First-principles data

ordered Na0.5Li0.5TaO3 (R32) | r²SCAN | average volume per atom 11.3 Å³/atom
NiAl7 (Cmmm), uniaxial strain ε = -2% along [100] | EAM (force field) | average volume per atom 15.2 Å³/atom
KNa4CuSb2 (R-3m) | SevenNet-0+D3(BJ) (machine-learned potential) | average volume per atom 26.3 Å³/atom
Ti3C2Al MAX phase | PET-OMat-S (machine-learned potential) | average volume per atom 12.8 Å³/atom
BP (Fm-3m) | PBEsol+D3 | average volume per atom 9.7 Å³/atom [expt.: BP (F-43m): volume = 11.68 Å³/atom (diffraction)]
stannite Cu2HgSnSe4 | PBE | average volume per atom 25.6 Å³/atom [expt.: volume = 24.25 Å³/atom (diffraction)]
ordered Sn0.75Ge0.25O2 (Immm) | rigid-ion Morse (force field) | average volume per atom 11.3 Å³/atom
ordered Si0.5Sn0.5 (I-4m2) | PET-OMat-S (machine-learned potential) | average volume per atom 22.0 Å³/atom